Calculated properties

compound  space group  case  method  remark  result  experiment
Ga4P3As  Pm  -  r²SCAN  -  formation energy per atom -0.5 eV atom⁻¹  -
MoSe2  -  sheet  LDA  -  formation energy per atom -0.7 eV atom⁻¹  -
B3 AlAs  -  -  GGA-PBE  without LO-TO splitting  maximum zone-center phonon frequency (no LO-TO splitting) 346 cm-1  highest zone-centre phonon 363 cm⁻¹ (zinc blende, Raman)
Ga2AlAs3  Imm2  -1% biaxial strain in the (001) plane  GLLB-SC  -  electron effective mass 0.09 m_0  -
YIn2GaN4  #139  -  r2SCAN+rVV10  -  theoretical band-gap energy 0.5 eV  -
WSSe  #164  under biaxial strain of -2% in the (0001) plane  PBE+D3(BJ)  -  E_strain 13.36 meV per atom; ⟨σ_∥⟩ (tension positive) -5.782 GPa  -
antifluorite K2O  -  uniaxially strained by -1.6% along [111]  PBE0@PBE  -  theoretical band-gap energy 4.1 eV  -
Bi3SbTe6  -  sheet, uniaxially strained by +1.2% along a shortest lattice vector  GGA-PBE  -  theoretical band-gap energy 0.8 eV  -
AlInO3  #161  +1.6% biaxial strain in (0001), no Poisson relaxation  GGA-PBEsol  -  E_strain 7.824 meV per atom; ⟨σ_∥⟩ (tension positive) 7.884 GPa  -
La4Y2O9  #146  under biaxial strain of -0.5% in the (0001) plane  GGA-PBEsol  -  a 6.587 angstrom; c-axis lattice parameter 17.99 angstrom; ρ_calc 6.467 g cm⁻³; mean distance to the closest neighbouring atom 2.322 angstrom; shortest Y nearest-neighbour distance 2.210 angstrom; largest Y–ligand distance in the first coordination shell 2.257 angstrom  -
Mg5Se2Te3  #12  -  GGA-PBEsol  doubtful  electron effective mass 0.24 m_0  -
LiCaGa  P-6m2  -2.4% biaxial strain in the (0001) plane  LDA  doubtful  mean density of states in a window of roughly ±0.2 eV centred on E_F 0.948 states/eV per atom  -
Na2ReMoO6  R-3  -  MACE-MPA-0 (machine-learned potential)  -  cell volume per atom 12 Å³ per atom  -
YAH (YAlO3)  -  -  GGA-PBE  doubtful: it includes the strain energy of another functional's geometry  structural energy difference relative to the Pm-3m form -56.22 meV per atom  -
MgHgSeTe  R3m  -  PBE+D3(BJ)  -  lowest optical phonon frequency at Γ (imaginary shown as negative) 17.28 cm-1  -
CaZnBr4  -  sheet  HSEsol  -  theoretical minimum direct band gap 4.689 eV  -
GaB3N2P2  #8  under biaxial strain of +2% in the (001) plane  PBE+D3(BJ)  -  a 12.28 angstrom; lattice parameter b 2.944 angstrom; c-axis lattice parameter 10.01 angstrom; ρ_calc 3.532 g cm⁻³; mean distance to the closest neighbouring atom 1.684 angstrom; shortest B nearest-neighbour distance 1.406 angstrom  -
Fe7Co  Cmmm  +3.6% shear strain between [010] and [001]  GGA-PBE  -  mean distance to the closest neighbouring atom 2.457 angstrom; shortest Co nearest-neighbour distance 2.450 angstrom; largest Co–ligand distance in the first coordination shell 2.464 angstrom  -
InGaAsI  #187  -  LDA  doubtful: it relaxed to a cell whose proportions differ from the given one's by over 8%  formation energy per atom -0.2 eV atom⁻¹  -
Cr2CN  R-3m  spins ferromagnetic  r²SCAN  -  theoretical band-gap energy 0.0 eV  -
GaAl2N3  #164  under biaxial strain of +1.2% in the (10-10) plane  LDA  -  E_strain 4.613 meV per atom; ⟨σ_∥⟩ (tension positive) 7.102 GPa  -
Cs2Sn2Cl3Br3  P-4m2  -  GGA-PBE  -  ρ_calc 3.676 g cm⁻³; mean distance to the closest neighbouring atom 3.097 angstrom; a 5.763 angstrom; c-axis lattice parameter 11.55 angstrom; mean distance between the tin site and the 6 closest atoms 2.884 angstrom  -
Li3In  Fm-3m  +3% uniaxial strain along [110], other dimensions held  GGA-PBE  -  mean density of states in a window of roughly ±0.2 eV centred on E_F 0.409 states/eV per atom; average Fermi velocity 8.342 10⁵ m/s; E_strain 2.242 meV per atom; σ_uniaxial (tensile > 0) 1.541 GPa  -
TiMn2B6  #166  -  GGA-PBEsol  -  theoretical band-gap energy 0.0 eV  -
Si3GeSn2  I-4m2  at 1 GPa  GGA-PBE  -  theoretical minimum direct band gap 0.242 eV  -
Ta3NbS10  #99  -  GGA-PBEsol  doubtful: it includes the strain energy of another functional's geometry  formation energy per atom -0.5 eV atom⁻¹  -
In3GaP4  #215  -  PBEsol+D3(BJ)  -  Voigt-Reuss-Hill Poisson ratio ν_VRH 0.292; empirically estimated Vickers hardness 5.378 GPa; longitudinal acoustic velocity (polycrystalline average) 5.078 km s⁻¹; transverse elastic wave velocity in the polycrystal 2.754 km s⁻¹; θ_D^el 318.1 K  -
InBP2  P-4m2  -  PET-MAD-S 1.6 (machine-learned potential)  -  cell volume per atom 18 Å³ per atom  -
V5Ag7O12  #5  -  PBE+U  -  formation energy per atom -1.3 eV atom⁻¹  -
VTaNbC3  #12  ordered, space group C2/m, 67% unlike pairs  GGA-PBEsol  -  formation energy per atom -0.6 eV atom⁻¹  -
TlPb3  #225  -  PET-OMat-S (machine-learned potential)  -  cell volume per atom 32 Å³ per atom  -
Cd2Zn4S3Te3  #8  under biaxial strain of +2% in the (001) plane  r²SCAN  -  harmonic average of the effective mass of holes over crystal directions 0.295 m_0; E_strain 4.753 meV per atom; ⟨σ_∥⟩ (tension positive) 1.479 GPa  -